Calculated properties

## CdMgBr2I2 (space group Pmm2), Se substituting for I (next to 2 Cd), 1 in 8
DFT (LDA) results
substitution energy: 1.94 eV

## GeSiO4 (space group #109), (110) slab, film thickness 8.6 Å
DFT (PBE) results
ionization potential: 8.42 eV

## Pt2Mo-type VNi2 (space group #71), (001) slab, film thickness 7.5 Å
DFT (PBEsol) results
density of states within about 0.2 eV of the Fermi level: 1.417 states/eV per atom

## rocksalt HfN (space group #225), neutral hydrogen interstitial (H_i), 32-atom cell, Hf-rich growth conditions
DFT (r2SCAN) results
remark: doubtful: it includes the strain energy of another functional's geometry
formation energy: 1.49 eV

## Bi4SeS4Te (space group #8)
PBE+D3 results
formation energy: -0.35 eV/atom

## schafarzikite-type NiSb2O4, neutral copper interstitial (Cu_i), 28-site supercell
DFT (PBE) results
remark: not the ground state
largest shift of a host atom: 0.167 Å

## CuZnAl4 (space group I422), (100) surface, 6.2 Å film
AM05 results
density of states within about 0.2 eV of the Fermi level: 0.268 states/eV per atom

## B1 AlN, (110) slab, film thickness 10.0 Å
DFT (PBEsol) results
calculated smallest direct gap: 1.066 eV
measured: AlN (F-43m): smallest direct gap 5.93 eV (film, spectroscopic ellipsometry)

## Li2MnN2 (space group #164), carbon incorporated on the nitrogen sublattice (CN), C doping level: 4.17%
r2SCAN+rVV10 results
net spin moment of the cell: 35 μB
largest spin moment on one atom: 2.967 μB

## Mg2AsCl (space group #160), (11-20) slab, film thickness 10.9 Å
SCAN results
ionization potential: 4.66 eV

## C38-type MnAlGe, cobalt incorporated on the manganese sublattice (CoMn), Co doping level: 25%
DFT (LDA) results
density of states within about 0.4 eV of the Fermi level: 0.581 states/eV per atom
spin polarisation near the Fermi level: -30.86 %
net spin moment of the cell: 4.031 μB
largest spin moment on one atom: 1.440 μB

## ZrTa5C6 (space group #164)
PET-OMat-S (machine-learned potential) results
formation energy: -0.70 eV/atom

## Mn3CuAs2 (space group #99)
DFT (PBEsol) results
lattice constant a: 3.659 Å
lattice constant c: 5.950 Å

## MoNi3 (space group #59), (100) slab, film thickness 6.4 Å
DFT (PBE) results
surface energy: 2.24 J/m2

## InGaSb2 (space group P3m1), (11-20) surface, 4.5 Å film
hybrid DFT (HSE06) results
electron affinity: 3.55 eV

## 4H-SiC, (10-10) slab, film thickness: 8.1 Å, termination: H
HSE06@PBE results
ionization potential: 5.63 eV